HfAl<sub>2</sub>CaO<sub>6</sub> (Imm2) | AM05 | electron band mass: 1.11 m₀
Al<sub>2</sub>NBr (R3m), at 1 GPa | MACE-MPA-0 (machine-learned potential) | cell volume per atom: 18.4 Å³ per atom
fluorite-type SrCl<sub>2</sub> (Fm-3m) | PBE | minimum optical phonon frequency ω<sub>min</sub> at the Γ point (imaginary modes negative): 126.3 cm-1 | direction-averaged optical dielectric constant: 2.880; vs lab value: electronic permittivity 2.86 (Lorentz-oscillator analysis of infrared reflectivity)
wurtzite GaP, -1% uniaxial strain along [11-20] | GFN1-xTB (tight binding) | cell volume per atom: 22.4 Å³ per atom; vs lab value: unstrained GaP (F-43m): volume 20.24 Å³/atom (diffraction)
W2SSeTe2 (P3m1), -1.5% biaxial strain in the (0001) plane | rev-vdW-DF2 | cell volume per atom: 21.7 Å³ per atom
beta-quartz GeO2 (P6222) | PBEsol (remark: doubtful) | m<sub>h</sub>* (harmonic average over directions): 3.425 m₀
GeZrBi<sub>2</sub>Br<sub>2</sub>, 2D form | PBEsol | formation energy from the elements: -0.41 eV atom⁻¹
AgLi<sub>2</sub>Ge (R-3m), at 6 GPa | PBE | cell volume per atom: 14.2 Å³ per atom; vs lab value: AgLi2Ge (R-3m) at ambient pressure: volume 15.20 Å³/atom (150 K, diffraction)
InYTe<sub>2</sub>Cl<sub>2</sub>, 2D form, +1.2% biaxial strain in its plane | revPBE (remark: doubtful) | ionization potential (IP): 5.80 eV
PdPt<sub>3</sub>GeSi<sub>3</sub> (Pm) | PET-MAD-S 1.6 (machine-learned potential) | cell volume per atom: 15.4 Å³ per atom
Pt5InPb (P4/mmm) | vdW-DF-cx | DOS within ~0.2 eV of E<sub>F</sub>: 0.442 states/eV per atom
SbBN<sub>2</sub> (Pmmn) | rev-vdW-DF2 | cell volume per atom: 11.7 Å³ per atom